Simulation summary

Formula; Space group; System; experiment; Theory; Remark; Volume per atom [A^3/atom]
In2Ga4AlP7; Imm2; -; -; GFN1-xTB (tight binding); -; 23.1
HgZnTe2; R3m; -; -; DFT-PBEsol; -; 31.1
Cu2B2STeSe2; C2; -; -; optPBE-vdW; -; 17.9
Zr3GeO8; Pmmm; -; Zr3GeO8 (I-42m): volume = 10.91 Å³/atom (diffraction); PBEsol+U; -; 12.0
RuAl2; I4/mmm; -; -; GAM; -; 13.7
Ta4CN; P-3m1; -; -; AM05; -; 13.4
Ca2ScRuO6; Fm-3m; -; -; DFT (LDA); "not the ground state; doubtful"; 11.7
Mg2Si; Fm-3m; -1% biaxial strain in the (001) plane; unstrained Mg2Si (Fm-3m): volume = 21.34 Å³/atom (diffraction); DFT-HSE06; -; 20.8